Calculated properties

[r2SCAN+rVV10] In12CuLi6 (space group R-3): formation enthalpy = -0.18 eV atom⁻¹
[r2SCAN+rVV10] La3In5O12 (space group Ia-3d): mean atomic volume = 14.8 Å³/atom
[r2SCAN, from the optical spectrum] Pd2MgSi (space group Cmcm): plasma frequency ωp of the free electrons = 4.95 eV
[DFT-r2SCAN] BeCu2GeS4 (space group I-4), (213) surface (remark: may be polar): surface energy per unit area = 0.65 J/m2
[B3LYP] Zn3MgO4 (space group Cm): calculated minimum direct energy gap = 3.35 eV, theoretical density = 4.85 g cm⁻³, E_hull (compound itself excluded from the hull) = 4 meV per atom [experiment: Mg0.25Zn0.75O (alloy, wurtzite, P63mc): band gap 3.8 eV (film, 300 K, optical absorption)]
[DFT-HSE06] SrGe(BO3)2 (space group R-3): calculated minimum direct energy gap = 6.87 eV, theoretical density = 4.26 g cm⁻³, E_hull (compound itself excluded from the hull) = 26 meV per atom
[DFT-r2SCAN] Hf5ScSi4 (space group P4/m), (121) surface: surface energy per unit area = 1.96 J/m2
[r2SCAN+U] Cu2CoTeO6 (space group I212121): bulk modulus B = 165 GPa
[Boltzmann equation in r2SCAN] CuPt-ordered AlGaAs2 (space group R3m): Wigner coherence term as a fraction of the total lattice thermal conductivity at 300 K (r2SCAN, Boltzmann transport) = 0.17 %, lattice thermal conductivity anisotropy ratio κ_max/κ_min at 300 K (BTE, r2SCAN) = 1.18, lattice thermal conductivity along the least conductive direction at 300 K (BTE, r2SCAN) = 39.27 W/(m K), mean phonon Γ/ω (r2SCAN, 300 K) = 0.3 %, orientation-averaged phonon thermal conductivity at 300 K from r²SCAN Boltzmann transport calculations = 43.90 W/(m K) [experiment: Al0.5Ga0.5As (alloy, F-43m): thermal conductivity 11 W/(m K) (alloy)]
[Boltzmann equation in r2SCAN] CdMgSi2P4 (space group I-4): Wigner coherence term as a fraction of the total lattice thermal conductivity at 300 K (r2SCAN, Boltzmann transport) = 0.76 %, lattice thermal conductivity anisotropy ratio κ_max/κ_min at 300 K (BTE, r2SCAN) = 1.10, lattice thermal conductivity along the least conductive direction at 300 K (BTE, r2SCAN) = 12.63 W/(m K), mean relative phonon linewidth at 300 K (BTE, r2SCAN) = 0.74 %, average lattice thermal conductivity at 300 K (r2SCAN) = 13.5 W/(m K)
[phonons alone in PBEsol, at 300 K] Sr3Mg4Ge4 (space group Immm): electron mean free path at 300 K = 8.6 nm
[r2SCAN+DMFT at 600 K with a fixed double counting] GaFe3Ge2 (space group P6/mmm): relative change in ρ at one-tenth of the assumed scattering rate = 13 %, paramagnetic DMFT electronic thermal conductivity at 600 K = 12.3 W/(m K)